First-principles data

With r2SCAN+rVV10, we obtain for ilmenite-type manganese metagermanate in R-3, no. 148 a largest atomic moment of 4.09 μB, a magnetisation of 0.00 T and a lead of parallel spins over the best other order of -61 meV per magnetic atom. Experiment gives it an ordered moment of 4.6 μB (for Mn, 4.2 K, time-of-flight neutron powder diffraction).
With HSEsol, we obtain for orthorhombic RbMg2AlSe4 in Ama2, no. 40 a volume of 28.5 Å³ per atom.
With r2SCAN+U, we obtain for monoclinic MnAs2O7 in C2, no. 5 a formation energy of -1.46 eV per atom.
Calculations on orthorhombic CsFeSnSe3 in Fmmm, no. 69 with r2SCAN linear response, mean field yield a mean-field Néel temperature by linear response of 1536 K.